PBE run on NbTa2O6 (space group P-3m1, No. 164), -2.4% isotropic strain within the (0001) plane (remark: without LO-TO splitting) finished: maximum zone-center phonon frequency (no LO-TO splitting) = 584 cm⁻¹
PBEsol run on TaNbP2 (space group Pc, No. 7), (001) plane strained biaxially by +2%, remaining dimensions unchanged (remark: without LO-TO splitting) finished: maximum zone-center phonon frequency (no LO-TO splitting) = 384 cm⁻¹
PBE run on cubic perovskite strontium titanium oxide, +3% [001] uniaxial strain, lateral dimensions fixed (remark: without LO-TO splitting) finished: maximum zone-center phonon frequency (no LO-TO splitting) = 494 cm⁻¹; vs experimental value: unstrained SrTiO3 (cubic perovskite, Pm-3m): highest zone-centre phonon = 546 cm⁻¹ (earlier experimental reports)
PBEsol run on InAuSb2 (space group P3m1, No. 156) (remark: without LO-TO splitting) finished: maximum zone-center phonon frequency (no LO-TO splitting) = 172 cm⁻¹
EAM (force field) run on Ti2PdCu (space group Pmm2, No. 25) (remark: without LO-TO splitting) finished: maximum zone-center phonon frequency (no LO-TO splitting) = 272 cm⁻¹
PBE run on TiC2O6 (space group C222, No. 21) (remark: without LO-TO splitting) finished: maximum zone-center phonon frequency (no LO-TO splitting) = 1196 cm⁻¹
PBEsol run on AlH2F (space group P4/mmm, No. 123), same cell size and shape as GaH2F (remark: without LO-TO splitting) finished: maximum zone-center phonon frequency (no LO-TO splitting) = 1884 cm⁻¹
GFN1-xTB (tight binding) run on CuPt-ordered GaAlAs2 (remark: without LO-TO splitting) finished: maximum zone-center phonon frequency (no LO-TO splitting) = 322 cm⁻¹
PBEsol run on cubic strontium difluoride, -2.25% isotropic strain within the (001) plane (remark: without LO-TO splitting) finished: maximum zone-center phonon frequency (no LO-TO splitting) = 306 cm⁻¹; vs experimental value: unstrained SrF2 (fluorite, Fm-3m): highest zone-centre phonon = 383 cm⁻¹ (300 K)
PBE run on bütschliite K2CaC2O6, -1% isotropic strain within the (0001) plane (remark: without LO-TO splitting) finished: maximum zone-center phonon frequency (no LO-TO splitting) = 1392 cm⁻¹; vs experimental value: unstrained K2CaC2O6 (R-3m): highest zone-centre phonon = 1401 cm⁻¹ (Raman spectroscopy)
r2SCAN+SOC run on Al4P2AsSb (space group R3m, No. 160) (remark: without LO-TO splitting) finished: maximum zone-center phonon frequency (no LO-TO splitting) = 452 cm⁻¹
SevenNet-l3i5 (machine-learned potential) run on La2LuAlO6 (space group R-3, No. 148) (remark: without LO-TO splitting) finished: maximum zone-center phonon frequency (no LO-TO splitting) = 681 cm⁻¹
r²SCAN run on HfGe2SiO8 (space group Pmmm) (remark: without LO-TO splitting) finished: maximum zone-center phonon frequency (no LO-TO splitting) = 932 cm⁻¹
PBE run on ZrO2 (space group Pca21), -1.6% uniaxial strain along [001] (remark: without LO-TO splitting) finished: maximum zone-center phonon frequency (no LO-TO splitting) = 700 cm⁻¹; vs experimental value: unstrained ZrO2 (monoclinic, P21/c): highest zone-centre phonon = 757 cm⁻¹ (highest Raman-active mode, Raman spectroscopy)
PET-OMat-S (machine-learned potential) run on BaNi2GeSn (space group I4mm, No. 107) (remark: without LO-TO splitting) finished: maximum zone-center phonon frequency (no LO-TO splitting) = 240 cm⁻¹
MACE-MPA-0 (machine-learned potential) run on KScHf2O6 (space group Pmm2, No. 25) (remark: without LO-TO splitting) finished: maximum zone-center phonon frequency (no LO-TO splitting) = 764 cm⁻¹
PBEsol run on B1 silver(I) chloride, same cell size and shape as AgBr (remark: without LO-TO splitting) finished: maximum zone-center phonon frequency (no LO-TO splitting) = 54 cm⁻¹; vs experimental value: unstrained AgCl (Fm-3m): highest zone-centre phonon = 119 cm⁻¹ (25 K, far-infrared reflection)
SevenNet-l3i5 (machine-learned potential) run on Pd3Ir (space group Pm-3m) (remark: without LO-TO splitting) finished: maximum zone-center phonon frequency (no LO-TO splitting) = 191 cm⁻¹
PBE run on cubic BaZrO3 (space group Pm-3m) (remark: without LO-TO splitting) finished: maximum zone-center phonon frequency (no LO-TO splitting) = 469 cm⁻¹; vs experimental value: highest zone-centre phonon = 516 cm⁻¹ (cubic perovskite, single crystal, infrared reflectivity with Kramers-Kronig analysis)
PBE run on InGaSe2, 2D sheet, uniaxially strained in-plane by +0.8%, normal to a shortest lattice vector (remark: without LO-TO splitting) finished: maximum zone-center phonon frequency (no LO-TO splitting) = 259 cm⁻¹
PET-OMat-S (machine-learned potential) run on TiCrB (space group P-62m) (remark: without LO-TO splitting) finished: maximum zone-center phonon frequency (no LO-TO splitting) = 606 cm⁻¹
PET-MAD-S 1.6 (machine-learned potential) run on LaAlO3 (lanthanum aluminum oxide) (space group I4/mcm, No. 140), uniaxial [001] strain of -1.5% (remark: without LO-TO splitting) finished: maximum zone-center phonon frequency (no LO-TO splitting) = 788 cm⁻¹
PET-MAD-S 1.6 (machine-learned potential) run on PbGe (space group F-43m, No. 216), same cell size and shape as SnGe (remark: without LO-TO splitting) finished: maximum zone-center phonon frequency (no LO-TO splitting) = 217 cm⁻¹
PBE run on Ge3C (space group Pmn21, No. 31) (remark: without LO-TO splitting) finished: maximum zone-center phonon frequency (no LO-TO splitting) = 606 cm⁻¹
r²SCAN run on Li2CdSiSe4 (space group I-4, No. 82) (remark: without LO-TO splitting) finished: maximum zone-center phonon frequency (no LO-TO splitting) = 411 cm⁻¹
PBE run on Ga2AlN3 (space group R3) (remark: without LO-TO splitting) finished: maximum zone-center phonon frequency (no LO-TO splitting) = 676 cm⁻¹
SevenNet-0 (machine-learned potential) run on CuGaO2 (copper(I) gallium oxide) (space group R3m, No. 160) (remark: without LO-TO splitting) finished: maximum zone-center phonon frequency (no LO-TO splitting) = 556 cm⁻¹; vs experimental value: CuGaO2 (rhombohedral delafossite, R-3m): highest zone-centre phonon = 729 cm⁻¹ (Raman spectroscopy)
vdW-DF-cx run on rock-salt RbH (space group Fm-3m), +0.75% biaxial strain in the (001) plane (remark: without LO-TO splitting) finished: maximum zone-center phonon frequency (no LO-TO splitting) = 441 cm⁻¹
CHGNet 0.3.0 (machine-learned potential) run on β-quartz silicon dioxide (remark: without LO-TO splitting) finished: maximum zone-center phonon frequency (no LO-TO splitting) = 1136 cm⁻¹; vs experimental value: SiO2 (P42/mnm): highest zone-centre phonon = 966.2 cm⁻¹ (Raman)
SevenNet-l3i5 (machine-learned potential) run on MnNi2 (space group I4/mmm) (remark: not the ground state; without LO-TO splitting) finished: maximum zone-center phonon frequency (no LO-TO splitting) = 327 cm⁻¹
SevenNet-0 (machine-learned potential) run on Na2YTe2F (space group Cmmm, No. 65) (remark: without LO-TO splitting) finished: maximum zone-center phonon frequency (no LO-TO splitting) = 162 cm⁻¹
PBEsol run on CdZnSe2 (space group P63mc), +3% biaxial strain in the (0001) plane, other dimensions held (remark: without LO-TO splitting) finished: maximum zone-center phonon frequency (no LO-TO splitting) = 218 cm⁻¹